Compound & Symmetry & System & Theory & Remark & Result & experiment \\
\hline
Ba4SrAu2O8 & No. 139 & neutral Sr-on-Ba antisite defect (SrBa), 30-atom cell & HSE06 hybrid DFT & - & computed largest gap near EF 2.842 eV; computed HOMO-LUMO gap 2.842 eV & - \\
Zn4SSeTe2 & I-4 & - & WC & - & computed largest gap near EF 1.392 eV; computed HOMO-LUMO gap 1.392 eV & - \\
Pd2GeO6 & - & F substituting for O (FO) (next to 2 Ge and 1 Pd) in a sheet, 1 in 30 & HISS & - & computed largest gap near EF 3.245 eV; computed HOMO-LUMO gap 3.245 eV; total spin moment ms of the cell 1 Bohr magnetons; maximum atom-resolved spin moment 0.611 Bohr magnetons & - \\
Ca2AlGeP & P21/m & - & HSE03 & - & computed largest gap near EF 0.324 eV; computed HOMO-LUMO gap 0.324 eV & - \\
ordered ZnS0.25Se0.5Te0.25 & No. 160 & - & r2SCAN meta-GGA & - & computed largest gap near EF 0.903 eV; computed HOMO-LUMO gap 0.903 eV & - \\
Al3N2P & No. 119 & neutral P monovacancy (VP), 54-atom cell & r2SCAN meta-GGA & - & computed largest gap near EF 0.916 eV; computed HOMO-LUMO gap 0.000 eV & - \\
Bi2Ge3O9 & P63/m & - & mTASK & - & computed largest gap near EF 5.171 eV; computed HOMO-LUMO gap 5.171 eV & - \\
tetragonal scheelite BiVO4 & I41/a & Cr substituting for V, 1 in 4 & HSE06 hybrid DFT & doubtful: the cell isn't fully relaxed & computed largest gap near EF 2.299 eV; computed HOMO-LUMO gap 2.299 eV; total spin moment ms of the cell 1 Bohr magnetons; maximum atom-resolved spin moment 0.832 Bohr magnetons & - \\
GaAl2AsSb2 & No. 8 & neutral Ga-on-As antisite defect (GaAs), 36-atom cell & PBEsol+D3(BJ) & - & computed largest gap near EF 0.376 eV; computed HOMO-LUMO gap 0.000 eV & - \\
eulytine-type BGO & - & - & B1WC & - & computed largest gap near EF 4.921 eV; computed HOMO-LUMO gap 4.921 eV & band gap = 4.1 eV (eulytite, 298 K, approximate value) \\
PbCd5S3Se3 & No. 8 & neutral S monovacancy (VS) (next to 4 Cd), 36-atom cell & r²SCAN+rVV10 & - & computed largest gap near EF 1.620 eV; computed HOMO-LUMO gap 1.620 eV & - \\
CsLaSTe & No. 160 & neutral Cs monovacancy (VCs), 28-atom cell & PBEsol+D3(BJ) & - & computed largest gap near EF 1.735 eV; computed HOMO-LUMO gap 0.000 eV & - \\
majindeite (Mg2Mo3O8) & - & Bi substituting for Mo (BiMo), 1 in 6 & r2SCAN meta-GGA & - & computed largest gap near EF 0.503 eV; computed HOMO-LUMO gap 0.000 eV & - \\
alpha-cristobalite SiO2 & P41212 & Nb substituting for Si, 12.5% Nb & r²SCAN+D3(BJ) & doubtful: the cells may differ in a second way, such as a distortion that only some of them made, so their differences needn't come from the stated change & computed largest gap near EF 3.476 eV; computed HOMO-LUMO gap 1.890 eV & undoped SiO2 (phase not stated): band gap = 9.0 eV (300 K) \\
cubic BaZrO3 & Pm-3m & P substituting for O, 1 in 24 & DSH & doubtful & computed largest gap near EF 2.187 eV & undoped BaZrO3 (cubic perovskite, Pm-3m): band gap = 5.3 eV \\
rutile stannic oxide & - & Se substituting for O (SeO), 1 in 16 & M08-HX & - & computed largest gap near EF 4.836 eV; computed HOMO-LUMO gap 4.836 eV & undoped SnO2 (tetragonal, P42/mnm): band gap = 3.6 eV \\
rutile GeO2 & P42/mnm & - & r²SCAN0 & - & computed largest gap near EF 5.430 eV; computed HOMO-LUMO gap 5.430 eV & band gap = 4.68 eV (rutile, 10 K, optical absorption) \\
ordered Sc0.4Al0.6N & No. 44 & - & M08-HX & - & computed largest gap near EF 6.236 eV; computed HOMO-LUMO gap 6.236 eV & - \\
Cs2ZrSe3 & No. 63 & - & r²SCAN+D3(BJ) & - & computed largest gap near EF 1.703 eV; computed HOMO-LUMO gap 1.703 eV & - \\
ordered ZnSe0.125Te0.875 & No. 156 & neutral Te monovacancy (VTe) (site 4 of 7), 48-atom cell & HSE06 hybrid DFT & - & computed largest gap near EF 1.546 eV; computed HOMO-LUMO gap 1.546 eV & - \\
La3Au3Bi4 & No. 220 & Ge substituting for Bi (GeBi), 1 in 16 & HSE06 hybrid DFT & - & computed largest gap near EF 0.670 eV; computed HOMO-LUMO gap 0.000 eV & - \\
ThFeH6 & R-3m & - & RS-DDH & - & computed largest gap near EF 2.673 eV; computed HOMO-LUMO gap 2.673 eV & - \\
ordered Mg0.25Zn0.75O & No. 139 & - & DFT (PBEsol) & - & computed largest gap near EF 1.274 eV; computed HOMO-LUMO gap 1.274 eV & Mg0.25Zn0.75O (alloy, P63mc): band gap = 3.83 eV (film, optical absorption) \\
chalcopyrite silver gallium telluride & - & Li substituting for Ag (LiAg), 1 in 8 & DFT (PBEsol) & - & computed largest gap near EF 0.451 eV; computed HOMO-LUMO gap 0.451 eV & undoped AgGaTe2 (chalcopyrite, I-42d): band gap = 1.32 eV (298 K, direct) \\